Ho2(C2O4)(HPO3)2·4H2O (P-1): calculated and measured properties

Volume. Calculations give 10.21 Å³/atom with r²SCAN. Measurements give 10.48 Å³/atom (296 K, diffraction).